Computed values

| Formula | Space group | System | Theory | Remark | Result | lab value |
|---|---|---|---|---|---|---|
| Mn3Nb2V | P4/mmm, #123 | - | hybrid DFT (HSE06) | - | computed band gap 0.00 eV | - |
| CdTl4P4S | R3m | at 0.5 GPa | r²SCAN+SOC | - | mean atomic volume 26.7 Å³/atom | - |
| Sn2ZnMnO6 | R3, #146 | - | DFT (PBEsol) | - | K0 157 GPa | - |
| Hf2N | Pnnm | - | DFT (PBEsol) | without LO-TO splitting | top zone-centre optical mode 567 cm^-1 | - |
| RhBaAsO6 | P312, #149 | - | PBEsol+DMFT | - | computed band gap 0.34 eV | - |
| CdPt3 | Pm-3m, #221 | +0.8% biaxial strain in the (001) plane | DFT (r2SCAN) | - | mean atomic volume 16.1 Å³/atom | - |
| RhPtAl2 | Fm-3m | - | SevenNet-0 (machine-learned potential) | without LO-TO splitting | top zone-centre optical mode 247 cm^-1 | - |
| Zn3PdCa2 | R-3m, #166 | - | DFT (r2SCAN) | - | E_f -0.44 eV/atom | - |
| ZnCd4Se5 | I-4m2, #119 | - | DFT (PBEsol) | - | hole effective mass (harmonic mean over directions) 0.150 mₑ; modulus of rigidity (Hill average) 17.23 GPa; Hill-averaged Young's modulus 46.75 GPa; elastic tensor component C11 81.90 GPa; elastic tensor component C12 32.28 GPa | - |
| 2H-VSe2 | P63/mmc | - | r²SCAN+rVV10 | - | computed band gap 0.19 eV | - |
| Bi4Sr4Rb3K | I4mm, #107 | +2.4% biaxial strain in the (001) plane | AK13 | - | computed band gap 2.59 eV | - |
| NbTiBa2O6 | Fm-3m, #225 | - | DFT (PBEsol) | - | computed band gap 0.00 eV | - |
| Al4NbTi | F-43m, #216 | - | DFT (PBEsol) | - | K0 133 GPa | - |
| HfNbCGa | P63mc | on the lattice of HfNbCSn | DFT (r2SCAN) | - | basal-plane ρe-ph at 300 K 36.13 uOhm cm; phonon-induced electrical resistivity in the c direction at 300 K 34.08 uOhm cm; λep 0.343; mean free path le of conduction electrons at 300 K 6.973 nm | - |
| NbVO5 | P4/nmm, #129 | - | PBEsol+U+D3(BJ)-ATM | - | mean atomic volume 13.0 Å³/atom | - |
| SnAl2Pd9 | P-3m1, #164 | - | DFT (r2SCAN) | - | mean atomic volume 15.0 Å³/atom | - |
| Li2InRhO4 | P2/m | - | DFT (PBEsol) | - | hole effective mass (harmonic mean over directions) 2.042 mₑ; modulus of rigidity (Hill average) 46.26 GPa; Hill-averaged Young's modulus 122.0 GPa; ν (Hill average) 0.319; isotropic aggregate VP 5.339 km s⁻¹ | - |
| MoZr2N | C2/m | - | hybrid DFT (HSE06) | - | mean atomic volume 16.6 Å³/atom | - |
| GaHfSc2 | P4/mmm, #123 | - | SG4 | without LO-TO splitting | top zone-centre optical mode 209 cm^-1 | - |
| BaAsH | R3m, #160 | - | GLLB-SC | - | computed band gap 1.79 eV | - |
| Nb3In | Cmmm | - | PET-OMat-S (machine-learned potential) | - | structural energy difference relative to the P4/mmm form 61.39 meV/atom | - |
| Sn2Mo6O | Fm-3m, #225 | - | r²SCAN+rVV10 | - | D(E) averaged from about 0.2 eV below to about 0.2 eV above EF 0.898 states/eV per atom | - |
| ZnHg2PbTe2S2 | Pmm2, #25 | - | TASK | - | effective mass of electrons 0.26 mₑ | - |
| IrCdAgH6 | F-43m, #216 | on the lattice of NaCdIrH6 | DFT (r2SCAN) | - | wavenumber of the lowest-lying optical phonon at the Brillouin zone centre (negative if imaginary) -352.4 cm^-1 | - |
| In4AuCu | P4/mmm, #123 | - | optB88-vdW | - | mean atomic volume 23.4 Å³/atom | - |
| CuAu3 | I4/mmm, #139 | +2.4% biaxial strain in the (100) plane | vdW-DF3-opt2 | - | mean atomic volume 16.2 Å³/atom | unstrained CuAu3 (Pm-3m): volume = 15.76 Å³/atom (diffraction) |
| Cd2Pt3 | C2/m, #12 | - | PET-MAD-S 1.6 (machine-learned potential) | - | mean atomic volume 16.8 Å³/atom | - |
| Ga4P3N | Pm-3m, #221 | - | r²SCAN+SOC | - | computed band gap 0.00 eV | - |
| VMgN2 | R-3m, #166 | - | DFT (PBEsol) | - | elastic Debye temperature θD 946.8 K | - |
| InAg2BS4 | I-4, #82 | +2% biaxial strain in the (001) plane | DFT (r2SCAN) | without LO-TO splitting | top zone-centre optical mode 592 cm^-1 | - |
| Au2EuSrP2 | Imm2, #44 | - | PET-OMat-S (machine-learned potential) | - | modulus of rigidity (Hill average) 33.45 GPa; Hill-averaged Young's modulus 86.09 GPa; ν (Hill average) 0.287; isotropic aggregate VP 3.656 km s⁻¹; transverse sound velocity vt of the polycrystalline aggregate 1.998 km s⁻¹; elastic Debye temperature θD 233.4 K | - |
| LaPdSiN | P4/nmm | - | DFT (r2SCAN) | - | electron-phonon resistivity at 300 K 33.3 uOhm cm | - |